formula  symmetry  system  observed  functional  remark  result
CdSnO2 (cadmium tin oxide)  Pmm2, orthorhombic  under 4 GPa  -  rVV10  doubtful  electron effective mass 0.33 electron masses
C11H7AuIN  P-1  at 4 GPa  -  r2SCAN+D3(BJ)  -  theoretical band gap 2.37 eV
Rh-Cu compound RhCu2  Cmcm, orthorhombic  -  -  DFT (PBEsol)  without LO-TO splitting  highest zone-center phonon 255 cm⁻¹
Pb2Cd2SSe3  Cm  at 3 GPa  -  sX-LDA  -  theoretical band gap 0.78 eV
CsKLaBiS4  P2/m, monoclinic  -  -  DFT (PBEsol)  -  hole mass (harmonic mean over directions) 0.853 m_e
Ag2Al2STe3  Pc  P1 order with 42% unlike pairs  -  PET-OMat-S (machine-learned potential)  -  volume 28.8 Å³ per atom
Ge3Si2C  Cm  -  -  optB88-vdW  doubtful: it includes the strain energy of another functional's geometry  formation energy 0.29 eV per atom
V3Nb3Ge2Si  P-62m  -  -  DFT-LDA  -  magnetic moment 0.07 μB per atom
stannite copper cadmium tin selenide  I-42m, tetragonal  shear strain of +4.5% between the [100] and [001] directions  unstrained Cu2CdSnSe4 (I-42m): band gap 0.89 eV  HSE06 hybrid DFT  -  theoretical smallest direct gap 0.545 eV
ordered Mg0.5Zn0.5S  Pmc21, orthorhombic  under uniaxial strain of -3.6% in the [010] direction  -  PET-OMAD-S+D3(BJ) (machine-learned potential)  -  volume 20.0 Å³ per atom
C6H16O14  P-1  at 1 GPa  -  HSE06+D3  -  theoretical smallest direct gap 7.252 eV
NbReSe4 (niobium rhenium selenide)  Pm, monoclinic  -  -  vdW-DF  -  theoretical smallest direct gap 1.048 eV